DFT results

[PBE0@PBE] tetragonal tin disulfide (I-42d), sheared by +3.6% between the [001] and [110] axes: calculated E_gap = 3.2 eV; vs measured: unstrained SnS2 (2H, P-3m1): band gap = 2.2 eV (indirect)
[DFT (PBE)] BaZn2CTe (P3m1) (remark: doubtful: the gap is so narrow that the bands may be crossed or inverted): calculated E_gap = 0.1 eV
[hybrid DFT (HSE06)] cubic perovskite barium stannate: calculated E_gap = 2.0 eV; vs measured: band gap = 3.15 eV (powder, diffuse reflectance)
[GW (G0W0@PBE)] cubic aluminum phosphide, -1.5% axial strain in the [110] direction: calculated E_gap = 2.2 eV; vs measured: unstrained AlP (F-43m): band gap = 2.45 eV (300 K, indirect absorption edge)
[revTPSS] monoclinic ordered W0.5Mo0.5Si2 (C2/m): calculated E_gap = 0.0 eV
[r²SCAN+D3(BJ)] tetragonal MgSnO2 (P4mm): calculated E_gap = 1.8 eV
[HSE06@PBE] w-boron nitride (P6_3mc), +0.8% isotropic strain within the (11-20) plane: calculated E_gap = 6.6 eV; vs measured: unstrained BN (hexagonal (α-BN), P63/mmc): band gap = 6.0 eV (approximate)
[DFT (PBE)] monoclinic TlGaSTe (Pm): calculated E_gap = 0.3 eV
[WC] tetragonal Sr2TiSnO6 (P4/mmm), at 8 GPa: calculated E_gap = 3.1 eV
[DFT (PBE)] In3GaTe2Se2, free-standing 2D crystal: calculated E_gap = 1.3 eV
[DFT (PBE)] tetragonal Pt2CuIn (P4/mmm), +1% axial strain in the [100] direction: calculated E_gap = 0.0 eV
[HSEsol] Sc2Se2Te, free-standing 2D crystal, isotropic in-plane strain of +2.4%: calculated E_gap = 2.0 eV